antifluorite Be2C, +3% uniaxial deformation along [110] / GLLB-SC / computed electronic band gap: 1.7 eV
Mo5CrN6 (C2/m, #12), -3% equibiaxial strain in (001) / GGA-PBEsol / electronic DOS in a window of about ±0.4 eV centered on the Fermi energy: 0.546 states/eV per atom / strain energy: 41.69 meV per atom / average in-plane stress (tensile positive): -23.84 GPa
ReFeAs (P-62m, #189), P = 5 GPa / MACE-MPA-0 (machine-learned potential) / volume per atom: 13 Å3/atom
C16 Zr2Fe, +1.5% [100] uniaxial strain, lateral dimensions fixed / GGA-PBEsol / lowest Γ-point phonon frequency excluding acoustic modes (imaginary reported as negative): 68.03 cm⁻¹
In2GaAlS6 (P-6m2, #187) / GGA-PBEsol / computed E_g (direct): 0.382 eV
In4PSb3 (Pmm2, #25) / PET-MAD-S 1.6 (machine-learned potential) / volume per atom: 32 Å3/atom
NbAl5 (P6322, #182) / PET-OMat-S (machine-learned potential) / elastic tensor component C44: 94.76 GPa / Poisson's ratio (Hill): 0.201 / polycrystalline longitudinal sound velocity: 7.357 km/s / transverse elastic wave velocity in the polycrystal: 4.500 km/s / Debye temperature derived from elastic moduli: 583.3 K
L12-ordered Cu3Ag, -1% equibiaxial strain in (001) / r²SCAN / lowest Γ-point phonon frequency excluding acoustic modes (imaginary reported as negative): 127.8 cm⁻¹
Pb (Im-3m) / optB86b-vdW / volume per atom: 31 Å3/atom; vs experimental value: Pb (Fm-3m): volume 30.33 Å³/atom (diffraction)
Ni4GeSi3 (P21, #4), -4.5% equibiaxial strain in (001) / GFN1-xTB (tight binding) (remark: doubtful: it relaxed to a cell whose proportions differ from the given one's by over 8%) / volume per atom: 13 Å3/atom
rock-salt ZnS / PET-OMAD-S (machine-learned potential) / volume per atom: 16 Å3/atom; vs experimental value: ZnS (P63mc): volume 19.81 Å³/atom (diffraction)
Hf2GeSiO8 (Cmmm, #65) / DFT-LDA / m_e*: 0.39 m_0
Zr2CoGa8 (P4/mmm, #123) / GGA-PBE / volume per atom: 17 Å3/atom
bismutocolumbite (BiNbO4), applied [100]–[010] shear of +4.5% / HSE (remark: doubtful: the step to a band edge, which was taken from another method's bands, may not hold here) / computed electronic band gap: 4.3 eV; vs experimental value: BiNbO4 (Pnna): optical gap 3.08 eV (at an unstated temperature, by diffuse reflectance, on a polycrystal)
Sc2O2Te (I4/mmm, #139) / SevenNet-l3i5 (machine-learned potential) / lowest Γ-point phonon frequency excluding acoustic modes (imaginary reported as negative): -45.21 cm⁻¹
Nb2P5 (Pnma, #62), +1% equibiaxial strain in (001) / SevenNet-0 (machine-learned potential) / volume per atom: 16 Å3/atom
Si5GeN8 (Pm, #6) / PET-OMat-S (machine-learned potential) / volume per atom: 11 Å3/atom
YFeO3 (Pm-3m, #221), cell parameters taken from YAlO3 / r²SCAN / electronic DOS in a window of about ±0.2 eV centered on the Fermi energy: 0.392 states/eV per atom / spin polarization near E_F: -62.03 % / largest local magnetic moment (spin contribution): 2.444 Bohr magnetons
Sb2O3 (Fd-3m) / r2SCAN+D3(BJ) / volume per atom: 17 Å3/atom; vs experimental value: volume 17.17 Å³/atom (diffraction)
GaN (P63/mmc, #194) / GLLB-SC / computed electronic band gap: 2.9 eV; vs experimental value: GaN (hexagonal, P63mc): band gap 3.44 eV (298 K)
AlB3N4 (Pmm2, #25), P = 0.5 GPa / DFT-LDA / volume per atom: 10 Å3/atom
HgZnTe2 (P-4m2, #115), -1.5% uniaxial deformation along [001] / GGA-PBE / mean lateral strain ε_lat: 0.571 %
SnPtSe2S2, two-dimensional crystal, both in-plane lattice constants changed by +4.5% / GGA-PBE / strain energy: 43.36 meV per atom / average in-plane stress σ_2D (+ tensile, − compressive): 3.517 N/m
NbW2ReS8 (Pmm2, #25) / rev-vdW-DF2 / volume per atom: 18 Å3/atom